[PBE+D3(BJ)] Zr2S3Se in P-3m1: density = 4.412 g/cm³, mean distance to the nearest neighbour = 2.577 Å, lattice constant a = 3.660 Å, lattice constant c = 23.21 Å, mean distance from the Zr site to its 6 nearest neighbours = 2.589 Å
[PET-OMat-S (machine-learned potential)] Nb2Hf3N5 in R-3m, no. 166 (remark: without LO-TO splitting): highest zone-center phonon frequency = 530 cm-1
[PBE] GaIn5AsP2Sb3 in Pm, no. 6, [010], [001] shear strain component = +3.6%: energy relative to the unstrained cell = 2.513 meV/atom, shear stress = 0.733 GPa
[EAM (force field)] Cu5Pt in C2/m, no. 12: bulk modulus = 141 GPa
[PBEsol] ordered Ga2.5Al0.5N2As in P3m1, no. 156, [0001], [1-100] shear strain component = +2.25%: mean distance to the nearest neighbour = 2.020 Å, shortest distance from As to its first shell of neighbours = 2.330 Å, longest distance from As to its first shell of neighbours = 2.492 Å
[r2SCAN] Ti3AlC2 in P63/mmc, +1% biaxial strain in the (0001) plane: density of states within about 0.4 eV of the Fermi level = 0.288 states/eV per atom
[MACE-MPA-0+D3(BJ) (machine-learned potential)] LaLuO3 (lanthanum lutetium oxide) in C2/m, no. 12: lowest optical phonon at the zone centre (negative if imaginary) = -95.50 cm⁻¹
[PBEsol] V2S3Se in P3m1 (remark: doubtful: it includes the strain energy of another functional's geometry): formation energy = -0.90 eV/atom
[LDA] CaAl2 in I4/mmm: volume = 20.9 Å³/atom; vs measured: CaAl2 (Fd-3m): volume 21.49 Å³/atom (diffraction)
[HSE06] zinc-blende boron monophosphide in F-43m, no. 216, ε_biax = +2.25% in the (001) plane: calculated band gap = 1.58 eV; vs measured: unstrained BP (zinc blende, F-43m): band gap 2.02 eV (single crystal, 298 K, indirect, photo-emf at Au contact)
[PW91] SrRuO3 (monostrontium ruthenate) in I4/mcm, no. 140: net magnetic moment = 0.36 μB/atom; vs measured: SrRuO3 (orthorhombic perovskite, Pnma): saturation moment per atom 0.28 μB
[HSE06@PBE] Re2S4Cl5 in P1, no. 1: largest spin moment on one atom = 0.722 μB